Calculated properties

At the r2SCAN level, rock-salt LiCl (space group Fm-3m) shows a mean electronic relative permittivity of 2.827, a long-wavelength refractive index (mean over directions) of 1.681 and a birefringence (extraordinary less ordinary index) of 0.000. When LiCl (Fm-3m) is measured, the electronic permittivity is 2.7 (table mostly at 300 K) and the refractive index is 1.662 (NaCl type, at 589 nm, 291 K).

At the PBE+D3(BJ) level, 4H-SiC (space group P63mc) shows a mean electronic relative permittivity of 7.104, a long-wavelength refractive index (mean over directions) of 2.665 and a birefringence (extraordinary less ordinary index) of 0.055. In experiments on it, the electronic permittivity is 6.56 (4-layer polytype, in the basal plane, long-wavelength limit of Cauchy fit to measured indices) and the refractive index is 2.7 (4H). In experiments on SiC (4-layer polytype, P63mc), the size of the birefringence is 0.0543 (doped, at 584 nm, interference fringes in a prism).

At the PBEsol level, CdF4Zn (space group Cmmm, no. 65) (under uniaxial strain of -2% in the [100] direction) shows a mean electronic relative permittivity of 2.619 and a long-wavelength refractive index (mean over directions) of 1.618.

At the PBEsol level, rock-salt rubidium bromide shows a mean electronic relative permittivity of 2.587, a long-wavelength refractive index (mean over directions) of 1.608 and a birefringence (extraordinary less ordinary index) of 0.000. In the lab, RbBr (Fm-3m) shows an electronic permittivity of 2.34 (298 K) and a refractive index of 1.55 (rocksalt, single crystal).

According to PBE+D3, BP (boron phosphide) (space group P63mc, no. 186) (using the BAs cell parameters) has a mean electronic relative permittivity of 9.208. In the lab, unstrained BP (zincblende, F-43m) shows an electronic permittivity of 8.6.

According to PBEsol, CdS4Y2 thiospinel (ε_biax = -0.5% in the (001) plane) (remark: doubtful) has a mean electronic relative permittivity of 6.464 and a long-wavelength refractive index (mean over directions) of 2.542.

At the PBEsol level, GeO4Sn (space group Cmmm, no. 65) (ε_biax = +1% in the (001) plane) (remark: doubtful) shows a mean electronic relative permittivity of 4.710.

At the PBE+D2 level, InN2Sc (space group R-3m, no. 166) shows a mean electronic relative permittivity of 8.967.

At the PBEsol level, zinc-blende ZnS (space group F-43m, no. 216) shows a mean electronic relative permittivity of 6.063. When it is measured, the electronic permittivity is 5.13 (cubic).

According to PBEsol, C2Na2Pd (space group P-3m1, no. 164) (ε_biax = +1% in the (0001) plane) (remark: doubtful) has a mean electronic relative permittivity of 7.899 and a long-wavelength refractive index (mean over directions) of 2.810.

According to PBE+D3(BJ), HfZrS4 (space group P-3m1) (+4.5% biaxial strain in the (0001) plane) (remark: doubtful) has a mean electronic relative permittivity of 8.616 and a long-wavelength refractive index (mean over directions) of 2.935.

At the PBE+D2 level, GaAlN2 (space group P3m1) shows a mean electronic relative permittivity of 5.085, a long-wavelength refractive index (mean over directions) of 2.255 and a birefringence (extraordinary less ordinary index) of 0.035. When Al0.5Ga0.5N (alloy, P63mc) is measured, the electronic permittivity is 4.4 (film, in the basal plane, infrared ellipsometry).

According to PBE, Mg3PCl3 (space group Pm-3m) has a mean electronic relative permittivity of 4.535, a long-wavelength refractive index (mean over directions) of 2.130 and a birefringence (extraordinary less ordinary index) of 0.000.

At the PBE+D3 level, Mg2SSe (space group P3m1, no. 156) shows a mean electronic relative permittivity of 4.371.

According to PBEsol, Li3Bi (lithium bismuthide) (space group P63/mmc, no. 194) (remark: doubtful) has a mean electronic relative permittivity of 10.18 and a long-wavelength refractive index (mean over directions) of 3.191.

According to r²SCAN+D3(BJ), Zr3N4 (zirconium(IV) nitride) (space group Fd-3m, no. 227) (remark: doubtful) has a mean electronic relative permittivity of 8.963 and a long-wavelength refractive index (mean over directions) of 2.994. Measurements on Zr3N4 (phase not stated) find a refractive index of 3.2.